W2Ti2Si3Ge (space group Pmm2)
functional: PET-OMAD-S (machine-learned potential)
mean atomic volume: 14.6 Å3/atom

CuPt-ordered As₂GaIn
functional: PET-OMAD-S (machine-learned potential)
mean atomic volume: 25.5 Å3/atom

orthorhombic AlB₃N₄ (space group Imm2), pressurized to 1 GPa
functional: GFN1-xTB (tight binding)
mean atomic volume: 10.7 Å3/atom

orthorhombic NbVSi₂ (niobium vanadium silicide) (space group Pmmm)
functional: GGA-PBE
mean atomic volume: 14.5 Å3/atom

trigonal CdHgTe₂ (cadmium mercury telluride) (space group P3m1)
functional: Stillinger-Weber (force field)
mean atomic volume: 33.8 Å3/atom

rhombohedral intermetallic AlCu (space group R3̄m)
functional: EAM (force field)
mean atomic volume: 13.4 Å3/atom
measured: AlCu (C2/m): volume = 14.03 Å³/atom (diffraction)

tetragonal ZrTiSe₄ (zirconium titanium selenide) (space group P4̄m2), pressurized to 0.5 GPa
functional: PET-MAD-S 1.6 (machine-learned potential)
mean atomic volume: 23.1 Å3/atom
measured: ZrTiSe4 (P2/m) at ambient pressure: volume = 23.13 Å³/atom (diffraction)

pyrochlore Gd₂O₇Sn₂
functional: rigid-ion Morse (force field)
mean atomic volume: 13.4 Å3/atom

cubic KSb₂ (potassium antimonide) (space group Fd3̄m)
functional: GGA-PBEsol
mean atomic volume: 31.4 Å3/atom

orthorhombic HfZr₃O₈ (hafnium zirconium oxide) (space group Amm2)
functional: SevenNet-0 (machine-learned potential)
mean atomic volume: 11.6 Å3/atom

tetragonal Ga₂AlP₃ (gallium aluminum phosphide) (space group I4̄m2)
functional: PET-OMAD-S+D3(BJ) (machine-learned potential)
mean atomic volume: 19.7 Å3/atom

orthorhombic Nb₂O₅ (niobium oxide) (space group Pmmn), under biaxial strain of -1% in the (010) plane
functional: PET-OMat-S (machine-learned potential)
mean atomic volume: 14.5 Å3/atom
measured: unstrained Nb2O5 (C2/c): volume = 11.91 Å³/atom (diffraction)

rhombohedral Y₂Sc₃N₅ (yttrium scandium nitride) (space group R3̄m)
functional: PET-OMAD-S (machine-learned potential)
mean atomic volume: 12.4 Å3/atom

In7AlP8 (space group P-42m)
functional: PET-OMat-S (machine-learned potential)
mean atomic volume: 25.6 Å3/atom

L12 MnPt₃, pressurized to 6 GPa
functional: GGA-PBEsol
mean atomic volume: 14.2 Å3/atom
measured: MnPt3 (Pm-3m) at ambient pressure: volume = 14.80 Å³/atom (diffraction)

monoclinic intermetallic RhCu₃Al₈ (space group C2), under biaxial strain of -2.4% in the (001) plane
functional: MACE-MPA-0 (machine-learned potential)
mean atomic volume: 14.7 Å3/atom